DFT results

We ran BLYP on Sn4RuMg (I4/mcm) and found that its average DOS within approximately ±0.4 eV of the Fermi level is 0.239 states/eV per atom.

We ran mBJ on substitutional In on the Ge site (In(Ge)) (site 1 of 3) in Ge3SiO8 (P2) (1 in 6) and found that its theoretical widest band gap in the vicinity of the Fermi level is 3.180 eV and its theoretical energy gap between occupied and unoccupied states is 0.459 eV.

We ran revPBE on the (001) surface of CdSb (Pbca) (8.5 Å film) and found that its ionization potential is 4.34 eV.

When In2BAlN4 (I-4) is calculated with PET-MAD-S 1.6+D3(BJ) (machine-learned potential), the volume per atom is 11.0 Å³/atom.

When substitutional F on the O site (F(O)) (next to 3 Cd and 3 Zn) in ZnCdMgO3 (P3m1) (1 in 12) is calculated with PBEsol, the substitution energy E_sub is -0.03 eV.

When the (100) surface of FePdAs2Se2 (P21) (11.7 Å film) is calculated with PBEsol (remark: doubtful), the E_vac − E_F is 4.86 eV.

We ran LDA on substitutional Sb on the Pb site (Sb(Pb)) in altaite (lead(II) telluride) (12.5% Sb) (remark: doubtful: the moment doesn't fit the electron count, so bands are partly filled on this k-mesh) and found that its total spin magnetic moment of the cell is 0.547 Bohr magnetons and its maximum local spin moment is 0.107 Bohr magnetons.

We ran PBEsol on the (11-20) surface of delafossite PdCoO2 (R-3m) (7.0 Å film) and found that its E_vac − E_F is 4.68 eV. In experiments on PdCoO2 (R-3m), the work function is 7.8 eV (single crystal, (0001) face, scanning tunnelling microscopy).

We ran PBEsol on the NiPdSi (11-20) surface (P3m1) (7.9 Å film) and found that its mean nearest-neighbor separation is 2.327 Å, its vertical distance between the film's topmost and bottommost nuclei is 6.552 Å and its minimum atomic pair distance r_min is 2.247 Å.

When a neutral H monovacancy (V(H)) (site 1 of 2) in hexagonal H4NF (36-atom cell) is calculated with r²SCAN (remark: doubtful), the maximum local spin moment is 0.659 Bohr magnetons.

We ran r²SCAN on the FeSi-type SnRh (001) surface (7.7 Å film) and found that its E_vac − E_F is 4.48 eV.

We ran LDA on the SnPbTe2 (11-20) surface (R-3m) (4.5 Å film) and found that its mean nearest-neighbor separation is 2.937 Å, its vertical distance between the film's topmost and bottommost nuclei is 2.257 Å and its minimum atomic pair distance r_min is 2.915 Å.